Calculated properties

Task: estimate the DFT (PBEsol) result for B8 AlAs.
Answer: bulk modulus 91 GPa
Experiment gives AlAs (P63/mmc) a bulk modulus of 73 GPa (NiAs type, high-pressure phase, extrapolated to zero pressure, EDXD).

Q: What does hybrid DFT (HSE06) give for In₆AuNiPd₄ [I4/mmm]?
A: The volume is 17.5 Å³/atom.

Q: What does DFT (PBEsol) give for W5Mn [Cmmm]?
A: The longitudinal speed of sound in a polycrystal is 5.075 km/s, the transverse speed of sound in a polycrystal is 2.700 km/s and the elastic Debye temperature is 364.4 K.

Task: estimate the DFT (r2SCAN) result for PbCsCO₃F [P-6m2].
Answer: calculated band gap 3.98 eV
When it is measured, the band gap is 4.1 eV (experimental value quoted from Tran et al. 2014).

Q: What does SOGGA give for NbTiSe [P4/nmm] (remark: doubtful: it includes the strain energy of another functional's geometry)?
A: The formation energy is -0.79 eV/atom.

Q: What does DFT-LDA give for FeNi [Pm-3m]?
A: The net magnetic moment is 1.65 μB/atom.
When FeNi (alloy, Fm-3m) is measured, the saturation moment per atom is 1.64 μB (magnetic induction).

Task: estimate the LDA (VWN) result for In₈Au [I4/mmm].
Answer: density of states within about 0.2 eV of the Fermi level 0.440 states/eV per atom

Task: estimate the DFT (r2SCAN) result for CoPt₅Mn₂ [P3m1].
Answer: density 16.08 g/cm³, mean distance to the nearest neighbour 2.643 Å, lattice constant a 2.771 Å, lattice constant c 17.76 Å and mean distance from the Pt site to its 12 nearest neighbours 2.790 Å

Q: What does WC give for ZnHgCd₂S₄ [P1]?
A: The formation energy is -0.67 eV/atom.

Q: What does hybrid DFT (HSE06) give for TiO [P-62m] (+1.5% biaxial strain in the (0001) plane, other dimensions held)?
A: The density of states within about 0.2 eV of the Fermi level is 0.068 states/eV per atom, the energy relative to the unstrained cell is 8.165 meV/atom and the mean in-plane stress, positive in tension is 8.286 GPa.

Task: estimate the DFT (r2SCAN) result for PbInCo₂Ir₂Hf₂ [P-4m2] (same cell size and shape as Hf₂Ir₂Co₂InGa).
Answer: density of states within about 0.2 eV of the Fermi level 0.634 states/eV per atom

Q: What does DFT (r2SCAN) give for IrRu₅ [P4/mmm]?
A: The density is 14.07 g/cm³, the mean distance to the nearest neighbour is 2.676 Å, the lattice constant a is 2.686 Å, the lattice constant c is 11.41 Å and the mean distance from the Ru site to its 12 nearest neighbours is 2.685 Å.

Task: estimate the DFT (PBEsol) result for AuIF6 [Immm] (remark: doubtful).
Answer: mean distance to the nearest neighbour 2.060 Å

Task: estimate the PET-MAD-S 1.6 (machine-learned potential) result for CuIn₅Se₆S₂ [R3m].
Answer: shear modulus (Hill average) 23.44 GPa, Young's modulus (Hill average) 62.54 GPa, elastic constant C11 99.91 GPa, elastic constant C12 45.75 GPa, elastic constant C13 40.14 GPa and elastic constant C33 113.9 GPa

Q: What does DFT (r2SCAN) give for Mg2Hg4SSe5 [P3m1] (-3% biaxial strain in the (0001) plane)?
A: The strain normal to the (0001) plane is 2.734 %.

Task: estimate the PET-OMat-S (machine-learned potential) result for Al₃In₂P₄Sb [Imm2].
Answer: lowest optical phonon at the zone centre (negative if imaginary) 59.27 cm⁻¹